Simulation summary

Calculations on Pb2Sn2SeTe3 (R3m) (-0.5% (0001) biaxial strain) with GGA-PBEsol yield an energy relative to the unstrained cell of 0.337 meV/atom and a mean in-plane stress, positive in tension of -0.342 GPa.
Calculations on In4Sb3P (Cm) (+1% uniaxial strain along [001]) with GGA-PBEsol yield a volume of 32.3 Å³/atom.
With vdW-DF3-opt1, we obtain for Rb2TeBr3Cl3 (Cm) (remark: doubtful) a mean electron effective mass of 0.43 m_e.
As measured, GeP (C2/m) has a volume of 20.75 Å³/atom (90 K, diffraction). With DFT-LDA, we obtain for GeP (R3m) a volume of 20.5 Å³/atom.
Calculations on Hg3ZnSeTe3 (Cm) with vdW-DF-cx (remark: doubtful: it includes the strain energy of another functional's geometry) yield a formation energy of -0.19 eV/atom.
Calculations on CsCuS (P63/mmc) with GGA-PBEsol (remark: doubtful) yield a mean electronic relative permittivity of 7.281 and a long-wavelength refractive index (mean over directions) of 2.698.
Calculations on HfZrTiS6 (P3m1) (-0.75% [11-20] uniaxial strain) with HSE06+D3(BJ) yield a volume of 20.1 Å³/atom.
With r2SCAN meta-GGA, we obtain for Pt5In (P-62m) a density of states within about 0.2 eV of the Fermi level of 1.003 states/eV per atom, a Drude plasma energy (mean over directions) of 4.796 eV, a Drude plasma energy (in the basal plane) of 4.900 eV, a Drude plasma energy (along c) of 4.583 eV, a resistivity times mean free path, ρλ (mean over directions) of 10.24 10⁻¹⁶ Ω m² and a resistivity times mean free path, ρλ (in the basal plane) of 10.05 10⁻¹⁶ Ω m².
With HSE06 hybrid DFT, we obtain for molybdenum diarsenide (Pa-3) (remark: doubtful: it includes the strain energy of another functional's geometry) a formation energy of 0.21 eV/atom.
Calculations on LaPt2Zn2 (P4/mmm) with MACE-MPA-0 (machine-learned potential) yield an elastic constant C44 of 30.48 GPa, a Poisson's ratio (Hill average) of 0.362, a longitudinal speed of sound in a polycrystal of 3.512 km/s, a transverse speed of sound in a polycrystal of 1.634 km/s and an elastic Debye temperature of 202.1 K.
Calculations on Hf5Au (Cmmm) with r²SCAN+SOC yield a volume of 21.0 Å³/atom.
With LDA (VWN), we obtain for MgHfN2 (R-3m) (-1% uniaxial strain along [0001]) a computed band gap of 1.08 eV.
With GGA-PBEsol, we obtain for InAl3N2As2 (P3m1) (under +3.6% shear between [1-100] and [11-20]) (remark: without LO-TO splitting) a highest zone-center phonon frequency of 669 cm-1.
With rVV10, we obtain for Nb2Te (P4/nmm) a density of states within about 0.2 eV of the Fermi level of 0.814 states/eV per atom.
With PBEsol+SOC, we obtain for La2GaFeO6 (R-3) (remark: not the ground state; doubtful: the gap is so narrow that the bands may be inverted) a mean electron effective mass of 3.32 m_e.
With PET-OMAD-S (machine-learned potential), we obtain for GaBAl4N6 (Cm) a formation energy of -1.18 eV/atom.